Task: estimate the r²SCAN+rVV10 result for Pb9As4S15 (R3m, No. 160).
Answer: atomic volume 25.4 Å3/atom
Experiment gives it a volume of 25.38 Å³/atom (diffraction).

Task: estimate the r²SCAN+D4 result for SbAsTeSe2 (R3m).
Answer: atomic volume 27.0 Å3/atom

Q: What does r²SCAN give for potassium gold antimonide (K2AuSb) (Cmcm, No. 63)?
A: The theoretical energy gap is 1.22 eV.

Task: estimate the r²SCAN+rVV10 result for a (1 0 0)-oriented surface of iron nickel nitride (Fe3Ni2N) (P4132, No. 213).
Answer: γ_surf 2.53 J/m^2

Q: What does r²SCAN+rVV10 give for the neutral Bi vacancy in BiCuOSe (P4/nmm, No. 129)?
A: The vacancy-induced Δμ_tot is 0.00 Bohr magnetons.

Task: estimate the r²SCAN+rVV10 result for NaSnSbTe3 (Imm2).
Answer: atomic volume 30.9 Å3/atom

Q: What does r²SCAN give for strontium gallium germanide (Sr3GaGe3) (C2/m, No. 12)?
A: The ΔHf is -0.63 eV/atom.

Q: What does r²SCAN give for pyrochlore Lu2Mn2O7?
A: The maximum on-site magnetic moment is 2.57 Bohr magnetons, the saturation magnetization is 0.59 T and the energy of the lowest non-ferromagnetic order relative to the ferromagnetic state is 1 meV per magnetic atom.
Experiment gives it a saturation moment per atom of 0.4727 μB (powder, 5 K, magnetization versus field).

Task: estimate the r²SCAN+rVV10 result for La2PI2 (P-3m1, No. 164).
Answer: ΔHf -1.83 eV/atom

Q: What does r²SCAN give for intermetallic Ti2Rh3Cu (P-3m1, No. 164)?
A: The ρ_calc is 9.31 g/cc, the formation energy ΔEcp relative to the most competing phases is -18 meV/atom, the cohesive energy Ec is 5.66 eV/atom and the total DOS at the Fermi energy is 0.23 per eV per atom.

Q: What does r²SCAN+rVV10 give for the Mg2Zn3SeS4 (0 0 1) surface (I-4m2, No. 119)?
A: The γ_surf is 0.79 J/m^2.

Q: What does r²SCAN+U give for Ba7Ca2Mn3V2O20 (R-3m, No. 166) (element: O, face: (0 1 5))?
A: The formation energy of a surface O vacancy is 2.55 eV.

Q: What does r²SCAN give for a (10-10)-oriented surface of indium gallium telluride (InGaTe) (P3m1, No. 156)?
A: The γ_surf is 0.28 J/m^2.

Task: estimate the r²SCAN result for the (010) surface of La3AgN (Cmcm).
Answer: γ_surf 0.84 J/m^2

Q: What does r²SCAN give for iron iridium oxide (FeIrO4) (I41md, No. 109)?
A: The maximum on-site magnetic moment is 3.63 Bohr magnetons, the saturation magnetization is 0.00 T and the energy of the lowest non-ferromagnetic order relative to the ferromagnetic state is -11 meV per magnetic atom.

Task: estimate the r²SCAN result for Hf24BAs48 (Pm, No. 6) (NSP calculation).
Answer: ΔHf -0.80 eV/atom